{"compound": "β-NaS", "space_group": "P63/mmc", "system": "+1% biaxial strain in the (0001) plane", "method": "DFT-PBEsol", "remark": "without LO-TO splitting", "highest Γ-point phonon frequency [cm⁻¹]": 442, "expt.": "unstrained NaS (P63/mmc): highest zone-centre phonon 450 cm⁻¹ (powder, Raman)"}
{"compound": "hexagonal VSiC2", "space_group": "P63mc, no. 186", "method": "PET-OMat-S (machine-learned potential)", "remark": "without LO-TO splitting", "highest Γ-point phonon frequency [cm⁻¹]": 753}